Formula & Space group & System & Functional & Remark & Result & observed \\
\hline
β-cuprous chloride & - & +1.6% uniaxial strain parallel to [1$\bar{1}$00] & DFT (LDA) & - & harmonic average of the effective mass of holes over crystal directions 0.681 mₑ & unstrained CuCl (F-43m): hole mass = 2 m_e \\
ordered Sn$_{0.75}$Si$_{0.25}$C & #215 & biaxially strained by +1.6% in the (001) plane & HSE06@PBE & - & calculated smallest direct gap 2.283 eV & - \\
cubic tricesium hexafluoroaluminate & #225 & +0.5% uniaxial strain parallel to [110] & DFT (r2SCAN) & doubtful: differences from other cells or methods may come from unequal k-meshes, smearings or other settings & total (electronic + ionic) dielectric constant 9.4 & - \\
BiAsSe$_{2}$Te & - & free-standing 2D crystal & SCAN & doubtful & ionization energy 6.05 eV & - \\
Pd$_{3}$Au$_{5}$ & #99 & - & DFT-PBE & - & ρ$_{calc}$ 16.00 g cm⁻³; mean NN distance 2.838 Å; cell length a 2.887 Å; c lattice constant 16.23 Å; mean first-shell distance ⟨R⟩ for the Pd site 2.903 Å & - \\
Al2NP & R3m & +0.5% uniaxial strain along [1-100] & DFT (LDA) & without LO-TO splitting & highest optical phonon frequency at Γ 650 cm-1 & - \\
Pb2SbVO6 & Amm2 & +1% uniaxial strain along [010] & LAK & - & density of states within about 0.2 eV of the Fermi energy 0.268 states/eV per atom; spin polarisation near the Fermi level 84.74 %; largest single-site spin moment (m$_{max}$) 1.585 Bohr magnetons & - \\
WC-type NbN & P-6m2 & at 5 GPa & PET-OMAD-S (machine-learned potential) & without LO-TO splitting & highest optical phonon frequency at Γ 559 cm-1 & - \\
Hf$_{2}$Ag & #139 & - & r²SCAN+rVV10 & - & density of states within about 0.2 eV of the Fermi energy 0.352 states/eV per atom; average band velocity magnitude at E$_{F}$ 5.073 10⁵ m/s & - \\
ordered In$_{0.5}$Ga$_{0.5}$S & #23 & - & DFT-PBE & - & ρ$_{calc}$ 4.301 g cm⁻³; mean NN distance 2.573 Å; cell length a 6.387 Å; lattice constant b 7.719 Å; c lattice constant 7.788 Å; average nearest-neighbor distance at the 2-coordinate S site 2.422 Å & - \\
Ge$_{2}$As$_{2}$Te$_{5}$ & #164 & +2% uniaxial strain parallel to [11$\bar{2}$0] & PBE0@PBE & doubtful: the step to a band edge, which was taken from another method's bands, may not hold here & calculated VBM–CBM gap 0.91 eV & - \\
Li$_{2}$CuCl$_{3}$ & #164 & pressure: 9 GPa & DFT-PBEsol & - & volume change -13.32 % & - \\
Ti12Zn2TlSn & P-6m2 & - & DFT-PBEsol & without LO-TO splitting & highest optical phonon frequency at Γ 272 cm-1 & - \\
Ag$_{2}$Cd & #139 & biaxially strained by -1.5% in the (001) plane & DFT-PBEsol & without LO-TO splitting & highest optical phonon frequency at Γ 140 cm-1 & - \\
ilmenite-type LN & - & - & DFT-PBEsol & - & cell length a 5.193 Å; c lattice constant 14.16 Å; ρ$_{calc}$ 4.456 g cm⁻³; mean NN distance 1.936 Å & a = 5.212, c = 14.356 Å (powder, Powder X-ray Rietveld refinement); LiNbO3 (R3c): density = 4.7 g/cm³ (single crystal, Li-deficient) \\
AuCu3OS & R3m & - & GW (G0W0@PBE) & - & calculated smallest direct gap 1.763 eV & - \\
BaNi2V2O8 & R-3 & - & PBE+U & - & cell length a 5.084 Å; c lattice constant 22.98 Å & a = 5.037, c = 22.33 Å (diffraction) \\
CaMnTe$_{2}$ & #12 & -2.25% uniaxial strain parallel to [010] & HSE03 & - & calculated VBM–CBM gap 1.67 eV & - \\
ordered In$_{0.75}$Ga$_{0.25}$As & #215 & at the lattice parameters of In$_{3}$GaSb$_{4}$ & DFT (LDA) & doubtful & lowest zone-centre optic mode frequency (negative when imaginary) 63.62 cm-1 & - \\
PtAl$_{4}$ & #87 & - & revPBE & doubtful: it includes the strain energy of another functional's geometry & ΔH$_{f}$ -0.36 eV atom⁻¹ & - \\
In$_{2}$Ga$_{2}$As$_{3}$Sb & #8 & biaxially strained by -1.5% in the (001) plane & DFT-PBEsol & - & cell length a 13.78 Å; lattice constant b 4.158 Å; c lattice constant 7.446 Å; ρ$_{calc}$ 5.646 g cm⁻³; mean NN distance 2.515 Å; smallest first-neighbour distance of indium 2.605 Å & - \\
Na2FeS2O6 & C2/m & - & PBE+U & - & ΔH$_{f}$ -1.86 eV atom⁻¹ & - \\
Mg5Cd3Te8 & P222 & - & DFT-PBEsol & - & ρ$_{calc}$ 4.558 g cm⁻³; mean NN distance 2.791 Å; cell length a 6.447 Å; lattice constant b 6.465 Å; c lattice constant 12.93 Å; average nearest-neighbor distance at the 4-coordinate Te site 2.797 Å & - \\
Zr2GeSiO8 & I-4 & - & DFT-PBE & - & calculated smallest direct gap 4.133 eV & - \\
B$_{6}$N$_{5}$P & #187 & - & PBE+D3(BJ) & - & m$_{e}$* 0.11 mₑ & - \\
BaSnZr$_{2}$O$_{6}$ & #25 & biaxially strained by -0.5% in the (001) plane & DFT (r2SCAN) & - & m$_{e}$* 0.84 mₑ & - \\
Cs$_{2}$Pd$_{2}$PtS$_{4}$ & #69 & - & DFT-PBE & - & harmonic average of the effective mass of holes over crystal directions 3.591 mₑ & - \\
InGa$_{3}$Al$_{4}$N$_{8}$ & #8 & - & HSE03 & - & calculated smallest direct gap 3.141 eV & - \\
PdF2-type magnesium fluoride & - & - & PET-MAD-S 1.6 (machine-learned potential) & - & volume 9.9 Å^3/atom & MgF2 (P42/mnm): volume = 10.88 Å³/atom (diffraction) \\
Pd$_{2}$Ni$_{2}$SiGe$_{3}$ & #6 & - & r²SCAN+rVV10 & - & density of states within about 0.2 eV of the Fermi energy 0.304 states/eV per atom & - \\
tetragonal calcium titanium oxide & - & -3% uniaxial strain parallel to [110] & DFT-PBEsol & doubtful & m$_{e}$* 0.83 mₑ & - \\
TaWN$_{2}$ & #44 & biaxially strained by +0.5% in the (001) plane & DFT-PBE & - & cell length a 2.939 Å; lattice constant b 5.806 Å; c lattice constant 5.026 Å; ρ$_{calc}$ 15.21 g cm⁻³; mean NN distance 2.209 Å; smallest first-neighbour distance of tantalum 2.221 Å & - \\